At the GGA-PBE level, TiWN₂ (#8) (remark: doubtful) shows a N(E) within ~0.4 eV of EF of 0.247 states/eV per atom.
At the GGA-PBEsol level, Cs₅AgSe₂S (#8) (remark: doubtful: it includes the strain energy of another functional's geometry) shows an E_form of -0.85 eV atom⁻¹.
At the r2SCAN+D3(BJ) level, a Re_W center (site 3 of 4) in W₂S₃Se (#25) (1 out of 8) shows an energy of substitution of 1.85 eV.
Experimentally, bulk CaO (Fm-3m) has a smallest direct gap of 7.08 eV (assigned to Γ though others put the least direct gap at X, at an unstated temperature). At the HSE06@PBE level, the (001) surface of rock-salt CaO (Fm-3m) (7.2 Å film) shows a computed minimum direct band gap of 4.249 eV.
At the LDA level, In₉Ga₃Se₉Te₂S (#157) (remark: doubtful: it includes the strain energy of another functional's geometry) shows an E_form of -0.47 eV atom⁻¹.
According to GGA-PBEsol, a (001) film of FeB (about 8 Å thick, with Co for the outermost Fe) has an avg. NN distance rNN of 1.899 Å, a z_max − z_min of the atomic positions of 6.851 Å and a first-neighbor distance from a substitutional site to the film's host atoms of 1.990 Å.
According to GGA-PBE, substitutional vanadium on the Mo site in TaMoS₄ (#187) (+1% biaxial strain in the (0001) plane, 1/4 doping) has a N(E) within ~0.4 eV of EF of 0.442 states/eV per atom.
In the lab, Ga2AlN3 (alloy, P63mc) shows a band gap of 4.09 eV (film, photoluminescence peak). At the GGA-PBEsol level, Ga2AlN3 (P3m1) shows a computed largest Eg near the Fermi energy of 2.282 eV and a computed HOMO-LUMO gap of 2.282 eV.
As measured, WMoS4 (alloy, P63/mmc) has a smallest direct gap of 1.92 eV (80 K, reflectance). At the HSEsol level, WMoS₄ (#59) shows a computed minimum direct band gap of 2.033 eV.
According to LDA, a sheet of CdCl2-type CdBr2 (R-3m) (1 layer) has a valence band maximum below the vacuum level of 7.24 eV.
At the LDA level, GaAlN₂(100) surface (#31) (thickness t = 9.4 Å) shows a conduction band minimum below the vacuum level of 3.73 eV.
According to PW91, In₅AlSb₆ (#8) (remark: doubtful: it includes the strain energy of another functional's geometry) has an E_form of -0.14 eV atom⁻¹.